First-principles data

Stillinger-Weber (force field) gives an ultrathin sheet of W₂S₃Se (uniaxial strain of +1.5% parallel to the shortest primitive vector) a strain energy of 2.383 meV per atom and a uniaxial stress as force per unit width (positive for tension) of 1.757 N/m.
GW (G₀W₀@PBE) gives h-MgO (space group P63/mmc) a computed direct gap Eg,dir of 5.812 eV. In experiments on MgO (NaCl type, Fm-3m), the band gap is 8.0 eV.
DFT (PBEsol) gives β-Ge3N4 (space group P63/m) (-1.5% biaxial strain in the (0001) plane) (remark: without LO-TO splitting) a highest Γ-point phonon frequency of 912 1/cm. Experiment gives unstrained Ge3N4 (Fd-3m) a highest zone-centre phonon of 856 cm⁻¹ (powder, Raman spectroscopy).
PET-MAD-S 1.6 (machine-learned potential) predicts that CdHgZnTe₃ (space group P3m1, #156) has a lowest optical-branch frequency at the BZ center (negative for an imaginary mode) of 25.40 1/cm.
PET-OMAD-S (machine-learned potential) predicts that InPS4 (space group I-4) (-3% uniaxial strain along [001]) has an atomic volume of 24.0 Å^3/atom. In the lab, unstrained InPS4 (I-4) shows a volume of 23.87 Å³/atom (diffraction).
rSCAN gives MgLu₂C₂ (space group P-3m1, #164) a computed bandgap energy of 0.00 eV.
PET-OMAD-S (machine-learned potential) predicts that WMoN₂ (space group Imm2, #44) (-1% strain applied along the [100] axis) has an atomic volume of 10.0 Å^3/atom.
DFT (r2SCAN) gives PbOsAs₂ (space group R3m, #160) (under 4 GPa pressure) a near-Fermi-level density of states (DOS, window half-width ≈ 0.2 eV) of 0.652 states/eV per atom and a mean Fermi velocity ⟨vF⟩ of 4.516 10⁵ m/s.
DFT (r2SCAN) predicts that rock-salt SrSe (under 2 GPa pressure) has a melting point of 2868 K. Measurements on SrSe (Fm-3m) at ambient pressure find a melting point of 1873 K (phase diagram).
SevenNet-0 (machine-learned potential) predicts that PtGe₃SSe₃ (space group R3m, #160) (remark: doubtful: it relaxed to a cell whose proportions differ from the given one's by over 8%; without LO-TO splitting) has a highest Γ-point phonon frequency of 217 1/cm.
rev-vdW-DF2 gives ScGe₂SbTe₅ (space group P3m1, #156) (under 6 GPa pressure) an atomic volume of 26.2 Å^3/atom.
DFT (PBEsol) predicts that MnNiF₄ (space group Cmmm, #65) (-0.8% strain applied along the [100] axis) has a magnetization M of 0.50 μB/atom.
DFT (PBE) gives TiWO₅ (space group Pmn2₁, #31) (+2% strain applied along the [010] axis) a lattice parameter along the a axis of 3.796 angstrom, a b of 4.018 angstrom, a c of 12.59 angstrom, a density ρ of 5.390 g/cm³, an average nearest-neighbor distance ⟨dNN⟩ of 1.800 angstrom and a shortest O–neighbor distance in the first coordination shell of 1.677 angstrom.
MACE-MPA-0 (machine-learned potential) gives Mg₂CdZnO₄ (space group C2, #5) a heat of formation of -2.02 eV/atom.
rigid-ion Morse (force field) gives CaZn5O6 (space group P31m) a lowest optical-branch frequency at the BZ center (negative for an imaginary mode) of 110.2 1/cm.
DFT (PBEsol) gives Be₂GaN₂Cl (space group P-6m2, #187) a CBM effective mass of 0.65 m₀.